LiCoFeO3 [#12], start: HSE06 by G0W0 from HSE06 => band gap by G0W0 from HSE06 3.12 eV, least direct gap within one spin by G0W0 from HSE06 3.69 eV, splitting of the conduction edge between the spins by G0W0 from HSE06 1.77 eV, splitting of the valence edge between the spins by G0W0 from HSE06 0.53 eV
Co2F3 [#167], start: HSE06 by G0W0 from HSE06 => band gap by G0W0 from HSE06 3.12 eV, least direct gap within one spin by G0W0 from HSE06 3.41 eV, splitting of the conduction edge between the spins by G0W0 from HSE06 0.00 eV, splitting of the valence edge between the spins by G0W0 from HSE06 0.00 eV
MgCoFe4O8 [#216], start: HSE06 by G0W0 from HSE06 => band gap by G0W0 from HSE06 2.59 eV, least direct gap within one spin by G0W0 from HSE06 3.75 eV, splitting of the conduction edge between the spins by G0W0 from HSE06 2.18 eV, splitting of the valence edge between the spins by G0W0 from HSE06 1.16 eV
rhombohedral La2NiMnO6 [R-3], start: HSE06 by G0W0 from HSE06 => band gap by G0W0 from HSE06 3.24 eV, least direct gap within one spin by G0W0 from HSE06 3.85 eV, splitting of the conduction edge between the spins by G0W0 from HSE06 0.85 eV, splitting of the valence edge between the spins by G0W0 from HSE06 0.29 eV; vs experiment: La2NiMnO6 (monoclinic B-site ordered double perovskite, P21/c): band gap 1.42 eV (ceramic, UV-visible absorption)
CrSbO4 [I41md], start: HSE06 by G0W0 from HSE06 => band gap by G0W0 from HSE06 3.32 eV, least direct gap within one spin by G0W0 from HSE06 3.94 eV, splitting of the conduction edge between the spins by G0W0 from HSE06 0.00 eV, splitting of the valence edge between the spins by G0W0 from HSE06 0.00 eV
CrNbO4 [Cmmm], start: HSE06 by G0W0 from HSE06 => band gap by G0W0 from HSE06 2.37 eV, least direct gap within one spin by G0W0 from HSE06 2.41 eV, splitting of the conduction edge between the spins by G0W0 from HSE06 0.00 eV, splitting of the valence edge between the spins by G0W0 from HSE06 0.00 eV; vs experiment: CrNbO4 (alloy, P42/mnm): band gap 2.39 eV (UV-vis diffuse reflectance)
KCrSe2 [R-3m], start: HSE06 by G0W0 from HSE06 => band gap by G0W0 from HSE06 2.34 eV, least direct gap within one spin by G0W0 from HSE06 2.78 eV, splitting of the conduction edge between the spins by G0W0 from HSE06 0.77 eV, splitting of the valence edge between the spins by G0W0 from HSE06 0.20 eV
Ag3Ni2F7 [#38], start: HSE06 by G0W0 from HSE06 => band gap by G0W0 from HSE06 4.70 eV, least direct gap within one spin by G0W0 from HSE06 4.76 eV, splitting of the conduction edge between the spins by G0W0 from HSE06 0.00 eV, splitting of the valence edge between the spins by G0W0 from HSE06 0.00 eV
FeSnO2F2 [#31], start: HSE06 by G0W0 from HSE06 => band gap by G0W0 from HSE06 2.47 eV, least direct gap within one spin by G0W0 from HSE06 3.08 eV, splitting of the conduction edge between the spins by G0W0 from HSE06 0.00 eV, splitting of the valence edge between the spins by G0W0 from HSE06 0.00 eV
CrAsO4 [#109], start: HSE06 by G0W0 from HSE06 => band gap by G0W0 from HSE06 2.59 eV, least direct gap within one spin by G0W0 from HSE06 3.26 eV, splitting of the conduction edge between the spins by G0W0 from HSE06 0.00 eV, splitting of the valence edge between the spins by G0W0 from HSE06 0.00 eV